3R-MoSe₂, sheet, 1L nanosheet | PBE0@PBE | calculated VBM–CBM gap 2.80 eV [measured: MoSe2 (R3m): optical gap = 1.54 eV (nanostructure, 1 layer, photoluminescence)]
AlGaCo₂, (110) film, ca. 8 Å thick, outermost aluminum exchanged for zinc | DFT-PBEsol | calculated VBM–CBM gap 0.00 eV
CuAuSb₂ (P3̄m1) | PBE+SOC | calculated VBM–CBM gap 0.00 eV
NbFe6Ge6 (P6/mmm) | DFT-PBE | calculated VBM–CBM gap 0.00 eV
In2GaAl2As5 (Cm), (010) surface, 4.1 Å film | HSE06@PBE | calculated VBM–CBM gap 2.34 eV
Nb2W3S5Se5 (Cm) | PBE+D3(BJ) | calculated VBM–CBM gap 0.00 eV
MgS (101̄0) (P6₃mc), 6.9 Å thick film | DFT-PBEsol | calculated VBM–CBM gap 3.23 eV
fergusonite NbYO₄ (C2/c) | HSE06@PBE | calculated VBM–CBM gap 5.65 eV [measured: optical gap = 4.3 eV (luminescence excitation spectrum)]